{"formula": "InGaSTe", "case": "2D sheet, 2L, parallel, top-layer S over bottom-layer Ga", "xc": "r²SCAN+D3(BJ)-ATM", "remark": "doubtful", "ionization potential [eV]": 4.90}
{"formula": "trigonal SnGeSi6", "sg": "P3m1", "case": "superlattice period 1 + 1", "xc": "DFT-PBEsol", "volume [Å³/atom]": 22.0}
{"formula": "YHO2", "sg": "P21/m", "xc": "DFT-PBEsol", "volume [Å³/atom]": 10.8}
{"formula": "TaNbMo2As4", "sg": "Pm", "case": "1 + 1 superlattice", "xc": "PET-MAD-S 1.6 (machine-learned potential)", "formation energy [eV/atom]": -0.46}
{"formula": "molybdenum diselenide", "case": "2D sheet, 180°-twisted bilayer with Se in the hollow position", "xc": "PBE+D3(BJ)", "lattice constant a [Å]": 3.281, "mean distance to the nearest neighbour [Å]": 2.527, "height between the outermost atoms [Å]": 9.783, "spacing of the two layers' centres [Å]": 6.434}
{"formula": "tetragonal Eu4SeSTe2", "sg": "P4/mmm", "case": "superlattice period 1 + 1", "xc": "HSE03", "theoretical band gap [eV]": 0.00}
{"formula": "defect chalcopyrite cadmium thiogallate", "sg": "I-4", "xc": "SevenNet-0 (machine-learned potential)", "volume [Å³/atom]": 23.6, "measured": "volume 22.37 Å³/atom (diffraction)"}
{"formula": "vanadium ditelluride", "case": "2D sheet", "xc": "PW91", "work function [eV]": 4.56}
{"formula": "monoclinic In3AlP4", "sg": "Cm", "xc": "revPBE", "volume [Å³/atom]": 25.7}
{"formula": "monoclinic ZrTiCl8", "sg": "P2", "case": "superlattice period 1 + 1", "xc": "DFT (LDA)", "remark": "doubtful", "hole mass (harmonic mean over directions) [m_e]": 1.430}
{"formula": "Hf3ZrSi2N2", "sg": "Pm", "xc": "PET-MAD-S 1.6 (machine-learned potential)", "shear modulus (Hill average) [GPa]": 86.90, "Young's modulus (Hill average) [GPa]": 217.8, "highest zone-centre vibration of the computed cell [cm⁻¹]": 520.9, "Poisson's ratio (Hill average)": 0.253, "longitudinal speed of sound in a polycrystal [km/s]": 5.150, "transverse speed of sound in a polycrystal [km/s]": 2.962}
{"formula": "monoclinic YTaSiGe", "sg": "Pc", "case": "superlattice period 2 + 2", "xc": "DFT-PBE", "density of states within about 0.4 eV of the Fermi level [states/eV per atom]": 0.363}
{"formula": "monoclinic MgCdHg2Te4", "sg": "Pm", "case": "superlattice period 1 + 1", "xc": "DFT-PBEsol", "formation energy [eV/atom]": -0.34}
{"formula": "tetragonal Ba4BiSb", "sg": "P4/mmm", "case": "superlattice period 2 + 2", "xc": "DFT-r2SCAN", "formation energy [eV/atom]": -1.04}
{"formula": "vanadium disulfide", "case": "2D sheet, double layer, interlayer rotation 180°, S–S eclipsed across the interface", "xc": "PBE+D3(BJ)", "density of states within about 0.2 eV of the Fermi level [states/eV per atom]": 0.401, "spin polarisation near the Fermi level [%]": -24.26, "largest spin moment on one atom [μB]": 0.805, "binding energy of the two layers [J/m²]": 0.383}
{"formula": "cubic silver tantalate", "xc": "DFT-PBEsol", "volume [Å³/atom]": 12.4, "measured": "AgTaO3 (R3c): volume 12.10 Å³/atom (diffraction)"}